Measurements on Ta2AlC (211 MAX phase, P63/mmc) find a band gap of 0 eV (a metal, no gap).
Q: What does HSE06 give for Ta2AlC [R3m]?
A: The computed band gap is 0.00 eV.

Task: estimate the HSE06 result for a Sc5GeSe5(100) slab [C2/m] (d_slab = 5.7 Å).
Answer: computed band gap 0.00 eV

Task: estimate the AM05+U result for CaTi2O4 [Cmcm].
Answer: computed band gap 0.00 eV

Q: What does HSE03 give for PdNi4 [I4/m]?
A: The computed band gap is 0.00 eV.

Q: What does HSE06 give for a HfMoGe(100) slab [Pnma] (d_slab = 7.0 Å)?
A: The computed band gap is 0.00 eV.

In experiments on bulk CsAgSe4 (P212121), the band gap is 1.63 eV (optical diffuse reflectance).
Task: estimate the HSE06 result for a CsAgSe4(010) slab [P2_12_12_1] (d_slab = 8.9 Å) (remark: doubtful: the cell's symmetry or starting geometry may have kept it from a lower structure).
Answer: computed band gap 0.97 eV

Task: estimate the HSE06 result for W3FeS4 [P-1].
Answer: computed band gap 0.82 eV

As measured, BaSnO3 (Pm-3m) has a band gap of 3.1 eV (perovskite).
Task: estimate the SCAN result for cubic BaSnO3 [Pm-3m].
Answer: computed band gap 1.37 eV

Task: estimate the HSE06 result for TiTa4Mo5 [P4/mmm].
Answer: computed band gap 0.00 eV

Task: estimate the LDA (VWN) result for a VMoP2(10-10) slab [P-3m1] (d_slab = 10.9 Å).
Answer: computed band gap 0.00 eV

Task: estimate the WC result for HfZrS3Se [C2/m].
Answer: computed band gap 0.66 eV

Q: What does HSE06 give for a 2D sheet of Pt3SSe2Te3 [Cm] (layer count 2)?
A: The computed band gap is 0.00 eV.

Q: What does HSE06 give for La2Ir6Zn [P-3m1]?
A: The computed band gap is 0.00 eV.

Q: What does HSE06 give for a Co3PdNi2(110) slab [P4/mmm] (d_slab = 5.3 Å)?
A: The computed band gap is 0.00 eV.

Task: estimate the vdW-DF-cx result for Zr3RuZn2 [P-3m1].
Answer: computed band gap 0.00 eV

Task: estimate the mBEEF result for GeC2Sn3Si2 [P1].
Answer: computed band gap 0.71 eV

Q: What does HSE06 give for Ta3W4Mo [P4/mmm]?
A: The computed band gap is 0.00 eV.

When bulk ScGe2 (Cmcm) is measured, the band gap is 0 eV (a metal, no gap).
Task: estimate the HSE06 result for the (100) surface of ScGe2 [Cmcm] (5.8 Å film).
Answer: computed band gap 0.00 eV

Q: What does GGA-PBEsol give for Ni2AuSn [I4/mmm]?
A: The computed band gap is 0.00 eV.

Task: estimate the optB88-vdW result for Ba2RhAgN [P4/mmm].
Answer: computed band gap 0.00 eV

Task: estimate the BLYP result for a Zr5GaSn2(101) slab [I4/mcm] (d_slab = 12.2 Å).
Answer: computed band gap 0.00 eV

Q: What does HSE06 give for a W4Mo3(11-20) slab [R3m] (d_slab = 11.1 Å)?
A: The computed band gap is 0.00 eV.

Task: estimate the r²SCAN result for the (010) surface of PtPd4Bi [C2/m] (8.5 Å film).
Answer: computed band gap 0.00 eV

Q: What does HSE06 give for a Cu2ZnSnSeTe3(010) slab [Cm] (d_slab = 4.2 Å)?
A: The computed band gap is 1.55 eV.

Q: What does HISS give for HfZr2TiC2N2 [C2/m]?
A: The computed band gap is 0.00 eV.

Q: What does GGA-PBEsol give for a Ti2Pt(100) slab [I4/mmm] (d_slab = 7.8 Å)?
A: The computed band gap is 0.00 eV.

Task: estimate the HSE06@PBE result for ordered Sn0.5Si0.5O2 [Cc].
Answer: computed band gap 4.87 eV

Task: estimate the r²SCAN result for AlAsO4 [Cmmm].
Answer: computed band gap 2.32 eV

Task: estimate the HSE06 result for a Sr2CrN3(001) slab [P-1] (d_slab = 6.0 Å).
Answer: computed band gap 2.45 eV

Q: What does HSEsol give for a (001)-oriented slab of YScSb2 (film thickness ~8 Å, {110}-oriented with respect to the parent cubic axes, P in place of the outermost Sb)?
A: The computed band gap is 0.46 eV.

Task: estimate the LDA result for a (001) film of Fe3Pt2 (about 9 Å thick ({100} on the underlying cubic axes), with Mn for the outermost Fe).
Answer: computed band gap 0.00 eV

Experimentally, bulk USb (NaCl type, Fm-3m) has a band gap of 0 eV (metallic, no gap).
Q: What does GGA-PBEsol give for a B1 USb(001) slab (d_slab = 15.2 Å)?
A: The computed band gap is 0.00 eV.